{"formula": "LaScO3 (lanthanum scandate)", "sg": "P-6m2", "measured": "LaScO3 (Pnma): static permittivity 30 (298 K)", "xc": "PBEsol", "static dielectric constant": 16.9}
{"formula": "PbGeTe4", "sg": "I422", "case": "-0.5% biaxial strain in the (001) plane", "xc": "PBEsol", "volume [Å³/atom]": 29.5}
{"formula": "Ga5P2As2Sb", "sg": "I-4m2", "xc": "GFN1-xTB (tight binding)", "elastic constant C44 [GPa]": 35.69, "Poisson's ratio (Hill average)": 0.292, "Vickers hardness (empirical estimate) [GPa]": 4.488, "longitudinal speed of sound in a polycrystal [km/s]": 4.653, "transverse speed of sound in a polycrystal [km/s]": 2.523, "elastic Debye temperature [K]": 289.5}
{"formula": "Ca2AuO2Br", "sg": "R-3m", "xc": "BLYP", "formation energy [eV/atom]": -2.37}
{"formula": "dolomite-type SrMgC2O6", "xc": "r2SCAN", "calculated smallest direct gap [eV]": 5.827}
{"formula": "LiFeZrSnO6", "sg": "R3", "xc": "HSE06", "remark": "not the ground state", "density [g/cm³]": 5.442, "mean distance to the nearest neighbour [Å]": 2.020, "lattice constant a [Å]": 5.291, "lattice constant c [Å]": 13.92, "mean distance from Sn to its 6 nearest neighbours [Å]": 2.073, "mean distance from Zr to its 6 nearest neighbours [Å]": 2.106}
{"formula": "MgSc2SnO6", "sg": "R3", "case": "at 4 GPa", "xc": "LDA", "volume [Å³/atom]": 10.9}
{"formula": "MoTa2V3C3", "sg": "P3m1", "xc": "r2SCAN+SOC", "density of states within about 0.2 eV of the Fermi level [states/eV per atom]": 0.421}
{"formula": "Sr3SeO6", "sg": "R-3", "case": "on the lattice of Ba3SeO6", "xc": "TM", "calculated smallest direct gap [eV]": 2.272}
{"formula": "MgCdZn2Te4", "sg": "Amm2", "xc": "r2SCAN", "density [g/cm³]": 4.877, "mean distance to the nearest neighbour [Å]": 2.692, "lattice constant a [Å]": 4.477, "lattice constant b [Å]": 10.69, "lattice constant c [Å]": 11.07, "mean distance from the Te site to its 4 nearest neighbours [Å]": 2.740}
{"formula": "In3Ga2As2Sb3", "sg": "R3m", "xc": "PET-MAD-S 1.6+D3(BJ) (machine-learned potential)", "remark": "without LO-TO splitting", "highest zone-center phonon frequency [cm-1]": 249}
{"formula": "YSbO3", "sg": "R3m", "xc": "LDA", "elastic Debye temperature [K]": 298.1}
{"formula": "MgWS4", "sg": "P2/c", "xc": "PBEsol", "lowest optical phonon at the zone centre (negative if imaginary) [cm⁻¹]": 46.64}
{"formula": "ScAu4", "sg": "I4/m", "xc": "PBEsol", "volume [Å³/atom]": 17.2}
{"formula": "FrKBr2", "sg": "R-3m", "xc": "vdW-DF2", "lowest optical phonon at the zone centre (negative if imaginary) [cm⁻¹]": 53.03}
{"formula": "1T-Gd2CCl2", "measured": "band gap 0.39 eV (layered trigonal MXene-type, powder, UV-vis-NIR diffuse reflectance)", "xc": "r2SCAN+SOC", "calculated band gap [eV]": 0.67}
{"formula": "YScIn2N4", "sg": "I4/mmm", "xc": "r2SCAN", "remark": "without LO-TO splitting", "highest zone-center phonon frequency [cm-1]": 497}
{"formula": "KNa2BiBr6", "sg": "R3", "case": "+1.6% biaxial strain in the (0001) plane", "xc": "HSE06", "remark": "without LO-TO splitting", "highest zone-center phonon frequency [cm-1]": 160}
{"formula": "MgHf2B6", "sg": "P6/mmm", "xc": "PET-MAD-S 1.6 (machine-learned potential)", "elastic constant C44 [GPa]": 156.4, "Poisson's ratio (Hill average)": 0.148, "longitudinal speed of sound in a polycrystal [km/s]": 6.670, "transverse speed of sound in a polycrystal [km/s]": 4.287, "elastic Debye temperature [K]": 656.5}
{"formula": "MnCo5As", "sg": "P4/mmm", "xc": "HSE06", "net magnetic moment [μB/atom]": 1.87}
{"formula": "NiRhAl2", "sg": "I-4m2", "xc": "PBEsol", "elastic constant C44 [GPa]": 68.93}
{"formula": "MgRh2Si", "sg": "Fm-3m", "xc": "vdW-DF-C09", "volume [Å³/atom]": 13.3}
{"formula": "HfTaPd10", "sg": "C2/m", "xc": "HSE06", "calculated band gap [eV]": 0.00}
{"formula": "VRhSb", "sg": "F-43m", "case": "at 2.5 GPa", "xc": "PBEsol+DMFT", "largest lasting moment of a d shell in the paramagnet [μB]": 1.191, "largest instantaneous moment of a d shell [μB]": 2.213, "mass enhancement of the quasiparticles": 2.103}
{"formula": "Lu2BiSbO8", "sg": "C2", "xc": "HSE06", "mean distance from Bi to its 6 nearest neighbours [Å]": 2.115, "mean distance from Sb to its 6 nearest neighbours [Å]": 2.031}
{"formula": "Sn7Sb", "sg": "I-42m", "case": "on the lattice of Sn7Ge", "xc": "LDA", "density of states within about 0.2 eV of the Fermi level [states/eV per atom]": 0.411}
{"formula": "HfZrP2S2", "sg": "Imm2", "xc": "HSE06", "calculated band gap [eV]": 0.00}
{"formula": "FeNi2Se4", "sg": "C2/m", "xc": "r2SCAN", "remark": "doubtful", "density of states within about 0.2 eV of the Fermi level [states/eV per atom]": 0.444, "spin polarisation near the Fermi level [%]": -55.25, "largest spin moment on one atom [μB]": 3.345}
{"formula": "GaB3N2P2", "sg": "Imm2", "xc": "rev-vdW-DF2", "mean electron effective mass [m_e]": 0.62}
{"formula": "V6Pd2CuAu", "sg": "Amm2", "case": "-3% uniaxial strain along [001]", "xc": "HSE06", "volume [Å³/atom]": 13.6}
{"formula": "TaNb2Rh3", "sg": "P4/mmm", "xc": "SG4", "volume [Å³/atom]": 15.3}
{"formula": "TiMnCoSn", "sg": "F-43m", "case": "-1.5% biaxial strain in the (001) plane", "xc": "HSE06", "remark": "without LO-TO splitting", "highest zone-center phonon frequency [cm-1]": 304}